First-principles data

formula, symmetry, case, method, remark, result, experimental value
Ta2O5 (tantalum(V) oxide), Pmmn, +0.75% (001) biaxial strain, DFT-PBEsol, -, calculated E_gap 2.15 eV, unstrained Ta2O5 (phase not stated): band gap 4.0 eV
HfO2 (hafnium dioxide), C2/m, +1.6% (100) biaxial strain, DFT-PBE, -, energy relative to the unstrained structure 5.853 meV per atom; average in-plane stress (tensile positive) 4.115 GPa, -
InPS2, P-6m2, -, SCAN, -, density of states within about 0.2 eV of the Fermi energy 0.317 states/eV per atom; average electron speed at the Fermi level 6.295 10⁵ m/s, -
O6SnSr2Ti, Amm2, -, DFT-PBE, -, calculated E_gap 2.39 eV, -
Al3O6Y, R3, -, DFT (LDA), -, calculated smallest valence-to-conduction band gap at the same k-point 5.196 eV, -
NiPS3 (nickel thiophosphate), C2/m, shear strain of +4.5% between the [100] and [010] directions, DFT (LDA), -, largest single-site spin moment (m_max) 0.952 μ_B, "unstrained NiPS3 (monoclinic layered honeycomb, C2/m): ordered moment 1.05 μB (for Ni, quoted from earlier experiment)"
GeS (germanium monosulfide), -, "sheet, biaxial in-plane strain ε = +0.5%", SevenNet-0 (machine-learned potential), -, lowest zone-center optical phonon frequency (negative if imaginary) 58.90 cm-1, -
CPtSiSn, P3m1, with the lattice vectors of PbSiCSn, DFT (r2SCAN), "doubtful: a control may not isolate what it is meant to, or may not be quite as described", calculated E_gap 0.00 eV, -